Calculated properties

At the PBEsol+D3(BJ) level, a sheet of Al2TeSe (remark: doubtful: it includes the strain energy of another functional's geometry) shows a formation energy of -0.3 eV per atom.
At the r²SCAN level, Pb3CdTe4 (space group C2/m) shows a formation energy of -0.5 eV per atom.
At the PBE level, NiPd (space group P4/nmm, tetragonal) (periodic 4/4 multilayer) shows a formation energy of 0.0 eV per atom.
At the RPBE level, Zr3O (space group P6322) (remark: doubtful: it includes the strain energy of another functional's geometry) shows a formation energy of -1.3 eV per atom.
At the PBEsol level, ordered Zn0.5Cd0.5S0.5Te0.25Se0.25 (space group Fmm2, orthorhombic) (periodic 1/1 multilayer) shows a formation energy of -0.6 eV per atom.
According to optB88-vdW, PdCoSi2 (space group Pmmn, orthorhombic) has a formation energy of -0.3 eV per atom.
At the SCAN level, a two-dimensional (2D) nanosheet of SbNbC2 (remark: doubtful: it includes the strain energy of another functional's geometry) shows a formation energy of 0.6 eV per atom.
According to PBE+D3(BJ), CuAu-ordered CuInS2 (space group P-4m2) (remark: doubtful: it includes the strain energy of another functional's geometry) has a formation energy of -0.5 eV per atom. In the lab, CuInS2 (I-42d) shows a formation enthalpy of -221.7 kJ/mol, or -0.5744 eV/atom.
At the MS2 level, Zr2HfTaGe4 (space group Pmmm) (1 + 1 superlattice) (remark: doubtful: it includes the strain energy of another functional's geometry) shows a formation energy of -0.5 eV per atom.
According to LAK, Y2In (space group P63/mmc, hexagonal) (remark: doubtful: it includes the strain energy of another functional's geometry) has a formation energy of -0.5 eV per atom.
According to PBE, PtRuNi2Si2Ge2 (space group P1, triclinic) (periodic 2/2 multilayer) has a formation energy of -0.5 eV per atom.
According to PBEsol, TaNbC (space group P3m1, trigonal) (remark: doubtful: it includes the strain energy of another functional's geometry) has a formation energy of -0.6 eV per atom.
According to SevenNet-0 (machine-learned potential), TaTiRu2Rh2Co2 (space group Pmmm, orthorhombic) (periodic 2/2 multilayer) has a formation energy of -0.3 eV per atom.
At the PBEsol level, CsAlF4 (space group I-4m2, tetragonal) shows a formation energy of -3.2 eV per atom.
At the r²SCAN level, Ta2TiCN2 (space group Pm, monoclinic) shows a formation energy of -1.1 eV per atom.
At the MACE-MPA-0 (machine-learned potential) level, Ti2AgLi (space group P4mm, tetragonal) shows a formation energy of 0.0 eV per atom.